DFT results

At the r2SCAN meta-GGA level, the Mg-Zn compound Mg₅Zn₂₄ in No. 217 shows a volume of 15 Å³/atom. At the r2SCAN meta-GGA level, Ni₇InAs₂ (nickel indium arsenide) in No. 139 shows a volume of 13 Å³/atom. At the r2SCAN meta-GGA level, the Ti-Ta-Pd compound Ti₂TaPd₈ in No. 12 shows a volume of 15 Å³/atom. According to r2SCAN meta-GGA, the Ca-Y-Rh compound CaYRh₄ in No. 216 has a volume of 18 Å³/atom. According to r²SCAN+rVV10, strontium disulfide in No. 71 has a volume of 26 Å³/atom. At the r2SCAN meta-GGA level, Ca₂Cu₃Ga₄Si (calcium copper gallium silicide) in No. 115 shows a volume of 17 Å³/atom. According to r2SCAN meta-GGA, SrGa4Al2 in Immm has a volume of 21 Å³/atom. According to r2SCAN meta-GGA, Ti5Si3 in I4/mcm has a volume of 15 Å³/atom. Experimentally, Ti5Si3 (P63/mcm) has a volume of 15.57 Å³/atom (diffraction). At the r2SCAN meta-GGA level, CrNiIr2 in I4/mmm shows a volume of 13 Å³/atom. At the r²SCAN+rVV10 level, Rb₂TlAgBr₄ (rubidium thallium silver bromide) in No. 63 shows a volume of 36 Å³/atom. At the r²SCAN+U level, NiGaF₆ (nickel gallium fluoride) in No. 148 shows a volume of 11 Å³/atom. At the r2SCAN meta-GGA level, CrN in P63/mmc shows a volume of 9 Å³/atom. Experimentally, CrN (Fm-3m) has a volume of 8.92 Å³/atom (diffraction).